PtSiZn (F-43m)
functional: rVV10
calculated band gap: 0.00 eV

GeRuV6 (Pm-3)
functional: AM05
calculated band gap: 0.00 eV

chromium(VI) oxide (Ama2), -0.8% isotropic strain within the (010) plane
functional: PBE+D3(BJ)
calculated band gap: 1.92 eV
experimental value: unstrained CrO3 (Ama2): optical gap 2.0 eV

CGe4Si4Sn (R3m)
functional: GFN1-xTB (tight binding)
calculated band gap: 0.00 eV

LaRu3Si2 (P6/mmm), -2.4% isotropic strain within the (0001) plane
functional: PBEsol
calculated band gap: 0.00 eV
experimental value: unstrained LaRu3Si2 (phase not stated): band gap 0 eV (a metal, no gap)

Nb2TaW3 (P2/m)
functional: PBEsol
calculated band gap: 0.00 eV

GeHfO8Si2 (I-4m2), +1.6% isotropic strain within the (001) plane
functional: r²SCAN
calculated band gap: 1.72 eV

CuH3K (Pm-3m), keeping the KCrH3 lattice
functional: LDA
calculated band gap: 0.00 eV

AlAuCl6Cs2 (Pmn21), pressure: 4 GPa
functional: PBE
calculated band gap: 2.07 eV

Cd3Mg2Se4Te (Cm)
functional: HSE06@PBE
calculated band gap: 1.79 eV

AlBNP (P3m1), pressure: 5 GPa
functional: HSE06@PBE
calculated band gap: 2.03 eV

2H-SiC (P63mc), started as wurtzite
functional: HSE06@PBE
calculated band gap: 3.20 eV
experimental value: band gap 3.3 eV (2H)

ordered Hf0.25Zr0.75O2 (I-42m)
functional: HSE06@PBE
calculated band gap: 6.17 eV

InGa5As3P3 (P3m1)
functional: WC
calculated band gap: 0.24 eV

O4OsSrZn (I4mm)
functional: HSE06
calculated band gap: 0.00 eV

rock-salt NaCl (Fm-3m), at 3 GPa
functional: HSE06@PBE
calculated band gap: 6.92 eV
experimental value: NaCl (Fm-3m) at ambient pressure: band gap 9.0 eV

CuPt-ordered GaP0.5As0.5
functional: PBE
calculated band gap: 0.73 eV
experimental value: GaP0.5As0.5 (alloy, F-43m): band gap 2.0 eV (300 K)

wurtzite zinc(II) sulfide, -2% strain applied along the [11-20] axis
functional: r²SCAN
calculated band gap: 2.74 eV
experimental value: unstrained ZnS (2H, P63mc): band gap 3.89 eV

K (Im-3m)
functional: PBE+D3(BJ)
calculated band gap: 0.00 eV
experimental value: band gap 0 eV (bcc, a metal, no gap)

tetragonal BaTiO3 (P4mm)
functional: HSE06
calculated band gap: 3.27 eV
experimental value: band gap 3.2 eV (undoped)

O2SnZn (P4mm)
functional: HSE06@PBE
calculated band gap: 2.26 eV

Ag3In3SbSn (Pmm2), -2.4% strain applied along the [010] axis
functional: vdW-DF-cx
calculated band gap: 0.00 eV

ordered GeSe0.5Te0.5 (Cm), -1% isotropic strain within the (010) plane
functional: PBEsol
calculated band gap: 0.28 eV

willemite-II silicon nitride
functional: HSE06@PBE
calculated band gap: 5.56 eV
experimental value: Si3N4 (amorphous): band gap 5.0 eV (approximate value)